Computed values

* rhombohedral sodium bismuth disulfide (space group R-3m), (11-20) slab, 6.1 Å slab: PBEsol E_vac − E_VBM 4.5 eV
* tetragonal ordered Sn0.5Si0.5O2 (space group I-4), (1 0 0) slab, 7.9 Å slab: PBEsol E_vac − E_VBM 8.4 eV
* CuPt-ordered Ga2PAs (space group R3m), (11-20) surface, 9.7 Å film: PBEsol E_vac − E_VBM 5.1 eV
* ordered BiSbSeS0.5Te1.5, nanosheet: r2SCAN (remark: doubtful) E_vac − E_VBM 5.4 eV
* cubic ordered Sn0.5Ge0.5 (space group F-43m), (1 1 0) slab, 6.5-Å-thick slab passivated with hydrogen: PBE+D3(BJ) E_vac − E_VBM 4.6 eV
* c-sodium tetrathioantimonate, (0 0 1) slab, 7.1 Å slab: r2SCAN E_vac − E_VBM 6.7 eV
* Bi3SbTe6, nanosheet: PBE E_vac − E_VBM 5.2 eV
* α-germanium(II) selenide (space group Pnma), nanosheet, 3-layer-thick film: HSE06@PBE E_vac − E_VBM 4.8 eV [measured: GeSe (orthorhombic (GeS-type, Pnma)): ionisation energy = 5.47 eV (photoemission)]
* rhombohedral ordered Cd0.5Zn0.5Se0.5Te0.5 (space group R3m), (11-20) slab, 8.6 Å slab: PBEsol E_vac − E_VBM 5.5 eV
* tetragonal CdHfAs2O8 (space group I-4m2), (1 0 0) slab, 3.4 Å slab: PBEsol E_vac − E_VBM 7.0 eV
* monoclinic ordered Hf0.5Zr0.5S2 (space group P2/m), nanosheet, 3-layer-thick film: HSE06@PBE E_vac − E_VBM 6.9 eV
* PbC2O4 (space group P-1), sheet, 1 layer: LDA E_vac − E_VBM 6.0 eV